| crystal | symmetry | system | method | remark | result | measured |
|---|---|---|---|---|---|---|
| Cu$_{2}$NiPtSi$_{4}$ | Pm | - | PET-OMat-S (machine-learned potential) | - | formation energy from the elements -0.22 eV per atom | - |
| Al$_{2}$BInSb$_{4}$ | Pm | - | PBE0 | doubtful: the step to a band edge, which was taken from another method's bands, may not hold here | calculated E$_{g}$ 1.30 eV | - |
| Fe2PdNi | P4/mmm | +1.5% biaxial strain in the (001) plane | GGA-PBEsol | - | net spin moment 1.63 Bohr magnetons per atom | - |
| CMo$_{2}$N$_{3}$Nb$_{2}$ | P3m1 | - | MACE-MPA-0 (machine-learned potential) | - | cell volume per atom 10.7 A^3/atom | - |
| B2 RuTi | - | (111) in-plane biaxial strain of +2.4% | MACE-MPA-0 (machine-learned potential) | - | lowest ω$_{opt}$(Γ) (< 0 if imaginary) 186.6 cm-1 | - |
| O$_{4}$SbSc | P$\bar{4}$m2 | - | GGA-PBE | - | formation energy from the elements -2.08 eV per atom | - |
| Sn2PtSe6 | P-3m1 | +1.2% uniaxial strain along [11-20] | PBE+D3(BJ) | - | mean ε$_{trans}$ -0.514 % | - |
| AlNb$_{6}$Sb | Pm$\bar{3}$ | uniaxial [111] strain of +0.5% | PET-MAD-S 1.6 (machine-learned potential) | - | cell volume per atom 18.1 A^3/atom | - |
| Si$_{3}$Sn | C2 | - | PET-MAD-S 1.6 (machine-learned potential) | - | formation energy from the elements 0.30 eV per atom | - |
| Na$_{2}$O$_{6}$TiW | R3 | - | GGA-PBE | - | a 5.455 angstrom; c-axis lattice parameter 13.56 angstrom; density ρ 5.327 g/cc; mean nearest-neighbour (NN) spacing 1.975 angstrom; smallest first-neighbour distance of oxygen 1.854 angstrom; distance from O to its farthest first-shell neighbor 2.034 angstrom | - |
| In$_{2}$PTe | Ama2 | - | WC | - | formation energy from the elements -0.01 eV per atom | - |
| defect chalcopyrite In$_{2}$Se$_{4}$Zn | - | (001) in-plane biaxial strain of +1% | GLLB-SC | - | calculated direct band gap 1.994 eV | unstrained In2Se4Zn (thiogallate, I-4): smallest direct gap 1.82 eV (300 K, optical) |
| AlB5N3P3 | Cm | - | PET-OMAD-S+D3(BJ) (machine-learned potential) | without LO-TO splitting | highest-frequency Γ mode without LO–TO splitting 1384 cm-1 | - |
| hcp Ag | P63/mmc | - | r²SCAN | - | cell volume per atom 17.3 A^3/atom | volume 17.81 Å³/atom (diffraction) |
| BaO$_{3}$Sn | R$\bar{3}$ | - | GGA-PBEsol | - | cell volume per atom 16.2 A^3/atom | BaO3Sn (Pm-3m): volume 13.87 Å³/atom (diffraction) |
| Al$_{3}$As$_{6}$B$_{2}$Ga | Cm | (001) in-plane biaxial strain of -0.5% | revPBE | - | effective mass of electrons 0.22 m₀ | - |
| Ge | - | sheet | GGA-PBE | - | average two-dimensional elastic modulus E$_{2D}$ 48.06 N/m | - |
| TaTe$_{4}$W | P$\bar{6}$m2 | - | rev-vdW-DF2 | - | formation energy from the elements -0.17 eV per atom | - |
| CoF$_{6}$NiRb$_{2}$ | P4/mmm | - | r²SCAN | - | largest single-site spin moment (m$_{max}$) 2.770 μ_B | - |
| AlFeLa$_{2}$O$_{6}$ | P4/mmm | - | r²SCAN | - | DOS at the Fermi level 0.082 states/eV per atom; spin polarisation in the vicinity of the Fermi level -44.24 % | - |
| AuCuSn$_{8}$ | C222 | - | LDA | - | formation energy from the elements -0.06 eV per atom | - |
| Ge7C | P-43m | - | r²SCAN | doubtful: it includes the strain energy of another functional's geometry | formation energy from the elements 0.31 eV per atom | - |
| AsGaIn$_{2}$P$_{2}$ | I$\bar{4}$m2 | - | LDA | - | elastic constant C$_{33}$ 106.1 GPa; elastic constant C$_{44}$ 46.02 GPa; Poisson's ratio from the Hill-averaged bulk and shear moduli 0.284; H$_{V}$ (empirical estimate) 5.457 GPa; polycrystalline P-wave velocity 4.871 km/s; transverse acoustic velocity v$_{T}$ in polycrystalline form 2.676 km/s | - |
| K$_{2}$Te | Fm$\bar{3}$m | - | r2SCAN+D4 | - | Poisson's ratio from the Hill-averaged bulk and shear moduli 0.296; polycrystalline P-wave velocity 3.108 km/s; transverse acoustic velocity v$_{T}$ in polycrystalline form 1.672 km/s; Debye temperature derived from elastic moduli 156.0 K | - |
| CoCr$_{2}$O$_{4}$ | F$\bar{4}$3m | in the unit cell of CoGa$_{2}$O$_{4}$ | GGA-PBEsol | - | net spin moment 0.84 Bohr magnetons per atom | unstrained CoCr2O4 (spinel, Fd-3m): saturation moment per atom 0.0257 μB |
| ScInN2 | P-3m1 | - | LDA | doubtful: it includes the strain energy of another functional's geometry | formation energy from the elements -1.12 eV per atom | - |
| LaAlPb | I41md | - | r²SCAN | - | formation energy from the elements -0.52 eV per atom | - |
| VNbO4 | P-4m2 | - | GGA-PBEsol | doubtful | largest single-site spin moment (m$_{max}$) 1.376 μ_B | - |
| Au$_{2}$CuInSn$_{4}$ | P2/m | - | PET-OMat-S (machine-learned potential) | without LO-TO splitting | highest-frequency Γ mode without LO–TO splitting 177 cm-1 | - |
| LaCu2In | Fm-3m | -4.5% uniaxial strain along [111] | PET-OMat-S (machine-learned potential) | - | cell volume per atom 20.0 A^3/atom | unstrained LaCu2In (Fm-3m): volume 20.14 Å³/atom (diffraction) |
| O$_{4}$SiTi | C2 | P = 4 GPa | vdW-DF-cx | - | calculated direct band gap 3.868 eV | - |
| C$_{2}$CoFeO$_{6}$ | R$\bar{3}$ | (0001) in-plane biaxial strain of -0.8% | SevenNet-l3i5 (machine-learned potential) | - | strain energy 0.893 meV/atom; mean in-plane normal stress in the tension-positive convention -1.815 GPa | - |